As measured, SnZnLi2S4 (Pc) has a band gap of 2.87 eV (powder, diffuse reflectance). As measured, SnZnLi2S4 (phase not stated) has a band gap of 2.87 eV and a density of 3.173 g/cm³ (calculated from X-ray cell). Calculations on SnZnLi2S4 (space group I-42m) with HSE06+D3 yield a calculated least direct gap of 3.10 eV, a calculated band gap with spin-orbit coupling of 3.07 eV, a density of 3.37 g/cm³ and an energy above competing phases of 12 meV/atom. Measurements on La2O2Se (P-3m1) find a volume of 20.44 Å³/atom (diffraction). With r²SCAN, we obtain for La2O2Se (space group P-3m1) a volume of 20.8 Å³ per atom. With a search for surface states (r²SCAN), we obtain for Tl2Cu2SnTe4 (space group Fmm2) (remark: may differ on a face or cut of like energy; a narrow gap among heavy atoms, without spin-orbit coupling) a calculated reach of empty surface states into the gap of 0.00 eV, a calculated reach of filled surface states into the gap of 0.00 eV and a calculated part of the gap that surface states fill of 0.00 eV. Calculations on Sn8C8N8TeS7F8 (space group Cm) with HSE06+D3 yield a calculated band gap of 3.35 eV. Calculations on Au5Pd7 (space group P-4m2) with r²SCAN yield a shear modulus of 44 GPa and a Young's modulus of 121 GPa. With r²SCAN+rVV10, we obtain for TlAuLi6 (space group R-3m) a formation energy of -0.29 eV per atom. Calculations on TiPt8 (space group I4/mmm) with r²SCAN+rVV10 yield a shear modulus of 97 GPa and a Young's modulus of 261 GPa. With r²SCAN+rVV10, we obtain for the (10-1) MnGe2Se4 surface (space group C2/m) (remark: perhaps lowered by a distortion) a surface energy of 0.43 J/m². Calculations on delafossite AgScO2 (space group R-3m) with HSE06 yield a volume of 13.8 Å³ per atom. Calculations on the (101) surface of HfNbB3 (space group Cmcm) with r²SCAN yield a surface energy of 3.13 J/m². With r²SCAN, we obtain for epsilon-Al30Mg23 a shear modulus of 21 GPa and a Young's modulus of 56 GPa. With the study of a defect (r²SCAN, against HSE06's band edges, with one trapped carrier's self-interaction removed), we obtain for Zr(Ta) in NbTaLi2O6 (space group R3) a defect's formation energy in mid-gap, under the growth that favours it of 0.56 eV. With r²SCAN+U+rVV10, we obtain for Mn2SiO4 (space group Pnma) a net magnetic moment of 0.00 μB per atom. With r²SCAN+rVV10, we obtain for the (401) InRb2Ge4As7 surface (space group Cm) a surface energy of 0.46 J/m². With HSE06, we obtain for InPt8Na15H16F64 (space group C2) a calculated band gap with spin-orbit coupling of 2.06 eV. As measured, RhTi (P4/mmm) has a volume of 14.60 Å³/atom (diffraction). Calculations on RhTi (space group P4/mmm) with r²SCAN+rVV10 yield a volume of 14.6 Å³ per atom. Calculations on VCuO3 (space group R3c) with r²SCAN yield a density of 5.45 g/cm³, an energy above competing phases of 62 meV/atom and a cohesive energy of 5.27 eV/atom. Calculations on the (001) GaFeMn4 surface (space group C2/m) with r²SCAN yield a surface energy of 1.75 J/m². Calculations on Ga2Co5Mn (space group P4/mmm) with r²SCAN yield a formation energy of -0.19 eV per atom. Calculations on ordered Hf0.2Zr0.8N (space group R-3m) with r²SCAN yield a density of 8.50 g/cm³, an energy above competing phases of 18 meV/atom, a cohesive energy of 7.25 eV/atom and a states at Fermi level of 0.37 per eV per atom. With r²SCAN, we obtain for neutral V(Pt) in Pt3Lu7 (space group P63mc) (Pt-rich limit) a formation energy of 3.51 eV. With r²SCAN, we obtain for GaMn (space group R-3m) a shear modulus of 55 GPa and a Young's modulus of 135 GPa. Calculations on Al7Cu5Sr (space group Imm2) with r²SCAN yield a surface energy of the lowest termination of the easiest face of 0.88 J/m² and a work function of the lowest termination of the easiest face of 3.63 eV. Calculations on Fe14InSi (space group P4/mmm) with r²SCAN yield an energy of the cheapest swap of two unlike atoms of -0.68 eV. With HSE06, we obtain for CuAg2SbTe4 (space group I-4) a calculated least direct gap of 0.11 eV. Calculations on Zn3SeS2 (space group Cc) with r²SCAN yield a Fröhlich coupling α of the electrons of 0.48, a binding of the electrons' large polaron of 18.5 meV, a mass of the electrons' large polaron of 0.186 mₑ, a Fröhlich coupling α of the holes of 1.00, a binding of the holes' large polaron of 38.6 meV and an electronic permittivity behind the polarons of 5.76. Calculations on the (10-11) surface of Ba6PtTi5O18 (space group P3m1) with r²SCAN (remark: may be polar) yield a surface energy of 1.19 J/m². With r²SCAN+rVV10, we obtain for InRbTe (space group Cmcm) a volume of 38.6 Å³ per atom. Calculations on the (001) NbScO4 surface (space group C2/m) with the study of adsorption in HSE06 (starting from r²SCAN's structures) yield an adsorption energy of OH by HSE06 of 2.27 eV. In the lab, NbO2 (I41/a) shows a band gap of 0.88 eV. Calculations on distorted-rutile NbO2 (space group I41/a) with HSE06 yield a calculated band gap of 1.51 eV. With r²SCAN, we obtain for the (221) Th3Tb surface (space group Pm-3m) a work function of 3.30 eV. Calculations on VAgP2Te6 (space group P1) with r²SCAN+rVV10 yield an exfoliation energy of 16.8 meV/Å².